HSE06@PBE gives Hf3Si3N8 in R3, rhombohedral a theoretical lowest direct band-gap energy E_dir of 4.085 eV.
vdW-DF gives InAl2N3 in Amm2 a theoretical lowest direct band-gap energy E_dir of 1.958 eV.
BLYP+D3 predicts that BiSH in P3m1 (on the lattice of BiSF) has a theoretical lowest direct band-gap energy E_dir of 1.517 eV.
Experimentally, unstrained HfSe2 (1T, P-3m1) has a smallest direct gap of 2.02 eV (reflectivity). MN12-SX gives CdI2-type HfSe2 (+1.5% axial strain in the [0001] direction) a theoretical lowest direct band-gap energy E_dir of 2.294 eV and a harmonic average of the effective mass of holes over crystal directions of 0.293 mₑ.
When unstrained InSe (P-6m2) is measured, the band gap is 1.31 eV (4 K, near-band-edge photoluminescence peak). evGW0@r2SCAN predicts that epsilon-InSe in P-6m2, hexagonal (+2.4% axial strain in the [11-20] direction) has a theoretical lowest direct band-gap energy E_dir of 1.248 eV.
In the lab, unstrained Ag2Mo2O7 (P-1) shows a smallest direct gap of 2.71 eV (diffuse reflectance). HSE06 predicts that triclinic Ag2Mo2O7 (biaxially strained by +2% in the (100) plane, cell otherwise fixed) has a theoretical lowest direct band-gap energy E_dir of 3.626 eV, a strain energy of 3.171 meV atom⁻¹ and a mean biaxial stress (tension positive) of 1.743 GPa.
r²SCAN predicts that ScTaN2O in Fmmm, orthorhombic has a theoretical lowest direct band-gap energy E_dir of 1.180 eV.
Experiment gives MgTi2O5 (Cmcm) a band gap of 3.6 eV (298 K). HSE06 gives karrooite (MgTi2O5) in Cmcm a theoretical lowest direct band-gap energy E_dir of 4.564 eV.